With LDA, we obtain for the Ru-Pt-Al compound RuPtAl2 (Fm-3m, no. 225) an electronic DOS in a window of about ±0.4 eV centered on the Fermi energy of 0.362 states/eV per atom.
Calculations on SnGe2S6 (C2) with MS2 (remark: doubtful: it includes the strain energy of another functional's geometry) yield a ΔHf of -0.3 eV/atom.
With GGA-PBE, we obtain for ordered CdSe0.125S0.375Te0.5 (P3m1, no. 156) (remark: doubtful: it includes the strain energy of another functional's geometry) an E_mix (ref. Cd2STe and Cd2SeTe, both P3m1) of 0.018 meV atom⁻¹.
With r²SCAN, we obtain for the (11-20) facet of cesium oxide (R-3m, no. 166) (film thickness 12.8 Å) (remark: doubtful: it includes the strain energy of another functional's geometry) a surface formation energy of 0.2 J/m².
With r²SCAN, we obtain for a 2D sheet of orthorhombic tin selenide (Pnma, no. 62) (layer count 4) an ionisation energy of 4.6 eV. Experiment gives SnSe (orthorhombic (GeS-type, Pnma)) an ionisation energy of 4.92 eV ((100) face, XPS secondary cut-off).
With PET-OMat-S (machine-learned potential), we obtain for a neutral Zr vacancy (next to 3 C and 3 N) in Zr3CN2 (P-3m1) (24-atom cell, from the pure elements) a defect formation energy of 5.1 eV.
Calculations on the (11-20) facet of Ga2NAs (P3m1, no. 156) (film thickness 3.6 Å) with PW91 (remark: doubtful: it includes the strain energy of another functional's geometry) yield a surface formation energy of 0.1 J/m².
Calculations on the (001) surface of CeFeNiSi (Cmcm) (6.0 Å film) with GGA-PBE (remark: doubtful) yield an electronic DOS in a window of about ±0.2 eV centered on the Fermi energy of 1.602 states/eV per atom, a spin polarisation of the electronic states near the Fermi level of -49.74 % and a largest single-site spin moment (m_max) of 1.385 Bohr magnetons.
Calculations on N replacing O (next to 3 Cd and 3 Mg) in Mg2CdO3 (magnesium cadmium oxide) (P-3m1, no. 164) (1 of 12 replaced) with GGA-PBEsol (remark: doubtful) yield a total spin magnetic moment of the cell of 1 Bohr magnetons and a largest single-site spin moment (m_max) of 0.515 Bohr magnetons.
Calculations on a neutral O vacancy (next to 2 Ge and 1 Sn) in SnGeO4 (Pnc2) (24-atom cell, from the pure elements) with GGA-PBE yield a defect formation energy of 3.4 eV.
With SCAN, we obtain for Hf2ZrSn3N8 (hafnium zirconium tin nitride) (C2/m, no. 12) an electron band mass of 0.17 m_e.
With EAM (force field), we obtain for the Cu-Al compound Cu5Al (C2/m, no. 12) a softest optical mode frequency at q = 0 (negative if unstable) of 93.65 cm^-1.
Calculations on GeC3 (P-4m2) with r²SCAN yield an average volume per atom of 9 Å³/atom.
With GGA-PBE, we obtain for Rb4PbCl6 (rubidium lead chloride) (R-3c, no. 167) a mass density of 3.229 g cm⁻³, a mean nearest-neighbour distance of 3.088 angstrom, a lattice constant a of 13.01 angstrom, a lattice parameter c of 16.03 angstrom and an avg. distance from Rb to its 6 NNs of 3.435 angstrom.
Calculations on the (110) facet of rocksalt strontium sulfide (film thickness 12.7 Å) with r²SCAN yield a calculated smallest direct gap of 2.663 eV. When bulk SrS (NaCl structure, Fm-3m) is measured, the smallest direct gap is 4.83 eV (2 K, at X).
With GGA-PBEsol, we obtain for CoSbO4 (Imma, no. 74) (remark: doubtful) a calculated smallest direct gap of 1.023 eV.